Calculated properties

Calculations on ThRuB2 [Pnma, No. 62] with PBE yield an E_form of -0.6 eV atom⁻¹. With LDA, we obtain for NbCu2P2 [P-3m1, No. 164] an E_form of -0.4 eV atom⁻¹. Calculations on chalcopyrite BeSnAs2 with r2SCAN+rVV10 yield an E_form of -0.3 eV atom⁻¹. Calculations on LiZn2GaO4 [I-42m, No. 121] with r²SCAN yield an E_form of -1.9 eV atom⁻¹. Calculations on KScO2 [R-3m, No. 166] with r²SCAN yield an E_form of -3.0 eV atom⁻¹. With HSE06+D3, we obtain for SbOF3 [Cmc21] an E_form of -2.0 eV atom⁻¹. Calculations on ScMg2 [P63/mmc] with r²SCAN yield an E_form of 0.0 eV atom⁻¹. Calculations on CaCeUO6 [P3m1] with r2SCAN+U yield an E_form of -3.5 eV atom⁻¹. Calculations on MgPt3O6 [Cmmm, No. 65] with r²SCAN yield an E_form of -1.1 eV atom⁻¹. Calculations on ScNi2Si2 [I4/mmm, No. 139] with r²SCAN yield an E_form of -0.8 eV atom⁻¹. With r²SCAN, we obtain for ReMnIr2 [Pmm2, No. 25] an E_form of -0.3 eV atom⁻¹. Calculations on ZnGa2HfN4 [P3m1, No. 156] with HSE06 yield an E_form of -0.8 eV atom⁻¹. With r2SCAN+rVV10, we obtain for Ca2P2Se6 [R-3, No. 148] an E_form of -1.0 eV atom⁻¹. With r2SCAN+rVV10, we obtain for LiMg3NbO6 [C2, No. 5] an E_form of -2.9 eV atom⁻¹. Calculations on BaCa2Sb2 [Pnma, No. 62] with r²SCAN yield an E_form of -1.2 eV atom⁻¹. With r²SCAN, we obtain for RuAl6 [Cmcm, No. 63] an E_form of -0.3 eV atom⁻¹. Experiment gives PbI2 (CdI2 type, P-3m1) a formation enthalpy of -41.85 kcal/mol, or -0.6049 eV/atom (298 K). Calculations on 12R-PbI2 [R-3m] with HSE06+D3 yield an E_form of -0.7 eV atom⁻¹. Experiment gives Ir2F6 (R-3c) a formation enthalpy of -1013 kJ/mol (0 K). Calculations on IrF3 (iridium trifluoride) [C2/m, No. 12] with r2SCAN+rVV10 yield an E_form of -1.4 eV atom⁻¹. With r²SCAN, we obtain for ScIn(PO4)2 [I-4m2] an E_form of -2.7 eV atom⁻¹. With vdW-DF-cx, we obtain for Cs2SnO3 (cesium stannate) [Cmcm, No. 63] an E_form of -1.7 eV atom⁻¹. With r²SCAN, we obtain for NiRuP [P-62m, No. 189] an E_form of -0.4 eV atom⁻¹. As measured, LiNH2 (I-4) has a formation enthalpy of -0.4651 eV/atom (powder, 298.15 K, National Bureau of Standards selected thermochemical value). Calculations on tetragonal lithium amide with r²SCAN yield an E_form of -0.6 eV atom⁻¹. Calculations on V6Au6Al2C3 [P-3m1, No. 164] with r²SCAN yield an E_form of -0.4 eV atom⁻¹. Calculations on Cs2Ba8Pt3Au7 [Amm2, No. 38] with PBE yield an E_form of -0.7 eV atom⁻¹. Calculations on NiRuAl2 [Fm-3m, No. 225] with r²SCAN yield an E_form of -0.7 eV atom⁻¹. Calculations on Ag2Si4O9 [P1, No. 1] with r²SCAN yield an E_form of -2.4 eV atom⁻¹. Calculations on YGaCl [P-3m1, No. 164] with vdW-DF3-opt2 yield an E_form of -1.5 eV atom⁻¹. With r2SCAN+rVV10, we obtain for TiTeS [P3m1] an E_form of -1.2 eV atom⁻¹. Calculations on LaFe2P2 [I4/mmm, No. 139] with r²SCAN yield an E_form of -0.9 eV atom⁻¹. With r²SCAN, we obtain for NaAg2 [Fd-3m, No. 227] an E_form of -0.1 eV atom⁻¹. With r²SCAN, we obtain for SmCo2B2 [C2/c, No. 15] an E_form of -0.4 eV atom⁻¹. Calculations on HgBe12S13 [R3, No. 146] with r²SCAN yield an E_form of -1.1 eV atom⁻¹.